compound & space group & case & measured & method & remark & result \\
\hline
AgPdIn2Bi2 & F222 & - & - & LAK & - & DOS near E$_F$ (about ±0.2 eV) 0.402 states/eV per atom \\
IrAsTe & Pmn2$_1$, orthorhombic & (100) in-plane biaxial strain of +2%, no out-of-plane cell relaxation & - & SevenNet-0 (machine-learned potential) & without LO-TO splitting & top zone-centre optical mode 200 cm-1 \\
InSnSb & P3m1 & - & - & r2SCAN & - & DOS near E$_F$ (about ±0.2 eV) 0.370 states/eV per atom; mean Fermi velocity ⟨v$_F$⟩ 8.772 10⁵ m/s \\
Al3Ni2 & Immm & -1% biaxial strain in the (100) plane & - & LDA & - & calculated bandgap 0.00 eV \\
Sr$_2$ScNbO$_6$ & R-3, rhombohedral & with the lattice vectors of Sr$_2$ScBiO$_6$ & - & r2SCAN+D3(BJ)-ATM & - & static dielectric constant ε$_0$ 91.2 \\
Cs$_2$HfSe$_3$ & Cmcm, orthorhombic & - & - & MACE-MPA-0+D3(BJ) (machine-learned potential) & - & ΔE$_f$ -1.41 eV/atom \\
Nb$_2$MoZn & P4/mmm, tetragonal & -1.5% [110] uniaxial strain & - & PBEsol+SOC & - & calculated bandgap 0.00 eV \\
BaYAgTe$_3$ & Cmcm, orthorhombic & - & a = 4.477, b = 14.856, c = 11.336 Å (diffraction, on the paper's own axes) & r2SCAN & - & a 4.530 Å; unit-cell parameter b 15.10 Å; cell parameter along the c axis 11.50 Å; density 6.052 g/cm^3; average nearest-neighbor distance 2.965 Å \\